rock-salt MgSe (Fm-3m, No. 225), uniaxial [110] strain of +1.5% by PBEsol -> atomic volume 20.4 Å³/atom
aluminum gallium selenide AlGa5Se6, atomically thin sheet, biaxial in-plane strain ε = +0.75% by r²SCAN (remark: doubtful) -> E_vac − E_CBM 3.77 eV
cubic Sn4Se3S (Pm-3m, No. 221) by LAK -> computed energy band gap 0.00 eV; vs experimental value: Sn4Se3S (alloy, Pnma): band gap 0.99 eV (77 K)
monoclinic lanthanum yttrium ruthenium antimonide LaYRu4Sb4 (C2/m, No. 12), uniaxial [001] strain of +1.5% by r²SCAN -> DOS within ~0.2 eV of EF 0.412 states/eV per atom
tetragonal HfZrGe2O8 (I-4, No. 82) by HSE06 -> computed Eg^dir 5.878 eV
tetragonal SnTa2CGe2 (I-4m2, No. 119) by PET-OMat-S (machine-learned potential) -> atomic volume 21.9 Å³/atom
tetragonal hafnium titanium oxide HfTiO4 (P-421m, No. 113), +1% strain along [100], no Poisson relaxation by r²SCAN -> mh* (harmonic average over directions) 2.530 m_e
Hf2Sn2S3Se5, atomically thin sheet by PBEsol -> E_vac − E_CBM 5.16 eV
orthorhombic AgBiSCl2 (Cmcm, No. 63) by PBE+D3 (remark: doubtful: it includes the strain energy of another functional's geometry) -> formation energy from the elements -0.71 eV/atom
Cd6SeSTe4 (P3) by PBE -> effective mass of electrons 0.05 m_e
InSe, sheet by PBEsol (remark: without LO-TO splitting) -> maximum zone-center phonon frequency (no LO-TO splitting) 230 cm^-1
trigonal mercury zinc selenide HgZnSe2 (P3m1, No. 156) by PET-OMat-S (machine-learned potential) (remark: without LO-TO splitting) -> maximum zone-center phonon frequency (no LO-TO splitting) 213 cm^-1
tetragonal bismuth samarium copper oxide BiSmCuO4 (I4mm, No. 107), uniaxial [100] strain of +2.4% by PBEsol -> net magnetization 0.69 μ_B/atom
monoclinic scandium indium nitride ScInN2 (Cm, No. 8) by PET-OMAD-S (machine-learned potential) -> atomic volume 11.9 Å³/atom
tetragonal barium titanium niobium oxide Ba2TiNbO6 (P4/mmm, No. 123) by PBEsol -> atomic volume 13.0 Å³/atom
trigonal palladium nickel silicide PdNi3Si2 (P-3m1, No. 164), P = 4.5 GPa by PBE -> DOS within ~0.2 eV of EF 0.541 states/eV per atom
monoclinic SnGeSiSe6 (P2, No. 3), -0.8% (100) biaxial strain by PBEsol -> lattice parameter a 6.868 Å, b 7.532 Å, lattice constant c 6.904 Å, ρ 3.641 g/cm^3, average distance from each atom to its closest neighbor 2.349 Å, minimum first-shell coordination distance d_min of Ge 2.374 Å
hexagonal copper scandium aluminum oxide Cu2ScAlO4 (P-6m2, No. 187), +3% (11-20) biaxial strain by PBEsol -> atomic volume 11.7 Å³/atom
Li2TiF6 (P42/mnm) by r²SCAN -> second-order elastic constant C33 109.8 GPa, second-order elastic constant C44 31.73 GPa, polycrystalline Poisson's ratio ν (Hill average) 0.258, longitudinal wave velocity of the polycrystalline aggregate 5.731 km s⁻¹, transverse acoustic velocity vT in polycrystalline form 3.273 km s⁻¹, Debye temperature from elastic wave velocities 493.9 K
TiMoCN (P3m1) by CHGNet 0.3.0 (machine-learned potential) -> atomic volume 10.3 Å³/atom
tetragonal intermetallic MnIrGa2 (P4/mmm, No. 123) by PET-OMat-S (machine-learned potential) -> lowest zone-center optical phonon frequency (negative if imaginary) 91.66 cm^-1
trigonal copper gallium sulfide CuGaS2 (P3m1, No. 156), -2% (10-10) biaxial strain by r²SCAN (remark: doubtful: the average over energy may be far from the value at the Fermi level itself, and can even change the other way) -> DOS within ~0.2 eV of EF 0.092 states/eV per atom
GaAlP2 (P3m1), -1.6% uniaxial strain along [0001] by GFN1-xTB (tight binding) -> strain energy per atom 2.341 meV per atom, applied uniaxial stress (σ > 0 for tension) -2.037 GPa
trigonal niobium aluminum nitride NbAlN2 (P-3m1, No. 164) by r²SCAN -> atomic volume 9.6 Å³/atom
cubic intermetallic ZrZn3 (Pm-3m, No. 221) by r²SCAN (remark: without LO-TO splitting) -> maximum zone-center phonon frequency (no LO-TO splitting) 223 cm^-1
tetragonal yttrium titanium aluminum oxide YTiAl2O6 (I-42m, No. 121) by r²SCAN -> formation energy from the elements -3.26 eV/atom
CrMnB8 (C2/m) by LDA -> DOS within ~0.2 eV of EF 0.195 states/eV per atom, spin polarisation of the electronic states near the Fermi level 32.19 %, maximum site-projected spin moment 0.535 Bohr magnetons
orthorhombic tungsten molybdenum oxide W3MoO12 (Pmm2, No. 25), uniaxial [001] strain of +3% by PBEsol -> lattice parameter a 5.295 Å, b 10.60 Å, lattice constant c 4.055 Å, ρ 6.128 g/cm^3, average distance from each atom to its closest neighbor 1.820 Å, minimum first-shell coordination distance d_min of Mo 1.712 Å
trigonal MgCdSSe (P3m1, No. 156), under biaxial strain of -2.4% in the (10-10) plane, other dimensions fixed by PBE -> εs 8.3
rhombohedral magnesium tin oxide MgSnO3 (R32, No. 155), uniaxial [11-20] strain of +1.2% by LDA -> atomic volume 11.1 Å³/atom
tetragonal ruthenium cobalt nickel silicide RuCo2Ni2Si10 (I4mm, No. 107), P = 12 GPa by PBEsol -> atomic volume 12.4 Å³/atom
trigonal intermetallic MnFe2 (P-3m1, No. 164) by MEAM (force field) -> shear modulus (VRH average) 41.03 GPa, Young's modulus (Voigt–Reuss–Hill average) 113.4 GPa, second-order elastic constant C11 238.8 GPa, second-order elastic constant C12 129.2 GPa, second-order elastic constant C13 110.8 GPa, second-order elastic constant C33 258.0 GPa